Simulation summary

We ran HSE03 on monoclinic ordered Zr0.5Ti0.5SnS4 (space group C2/m) (-3.6% biaxial strain in (001), no Poisson relaxation) and found that its theoretical smallest direct gap is 0.727 eV.
We ran PBE on tetragonal ordered Ga0.5In0.5N (space group P4/nmm) and found that its theoretical smallest direct gap is 0.786 eV. In experiments on Ga0.5In0.5N (alloy, wurtzite, P63mc), the band gap is 1.75 eV (film, 295 K, optical absorption).
We ran PBE0 on LaScTa2O8 (space group P2) (on the lattice of LaYTa2O8) and found that its theoretical smallest direct gap is 6.283 eV.
When orthorhombic O5TiW (space group Pmn21) ([010] axis strained uniaxially by +1%) is calculated with PBEsol, the theoretical smallest direct gap is 1.938 eV.
We ran r2SCAN on monoclinic Cd3Ge2N6Si (space group C2/m) (constrained to the Zn3SiGe2N6 lattice) and found that its theoretical smallest direct gap is 2.296 eV.
When cubic ordered Ba0.5Sr0.5HfO3 (space group Fm-3m) ((001)-plane biaxial strain: -3.6%) is calculated with GW (G₀W₀@PBE), the theoretical smallest direct gap is 5.109 eV.
When GeSSe (space group Cc) is calculated with HSE06, the theoretical smallest direct gap is 2.906 eV.
We ran r2SCAN on a sheet of In3GaS4 (-1% biaxial strain in its plane) and found that its theoretical smallest direct gap is 2.718 eV.
When trigonal BInN2 (space group P3m1) (at p = 6 GPa) is calculated with HSE06, the theoretical smallest direct gap is 1.866 eV.
We ran vdW-DF-cx on alpha-quartz O2Si ((10-10)-plane biaxial strain: -1.2%) and found that its theoretical smallest direct gap is 5.956 eV. In experiments on unstrained O2Si (P42/mnm), the optical gap is 8.75 eV (single crystal, 290 K, optical absorption threshold).
When trigonal ordered Cd0.5Zn0.5Se0.5Te0.5 (space group P3m1) ((11-20)-plane biaxial strain: +1.5%) is calculated with HSE06, the theoretical smallest direct gap is 1.387 eV.
When rock-salt RbCl (space group Fm-3m) (at 0.5 GPa) is calculated with GW (G₀W₀@PBE), the theoretical smallest direct gap is 7.900 eV. In the lab, RbCl (Fm-3m) at ambient pressure shows a band gap of 8.3 eV.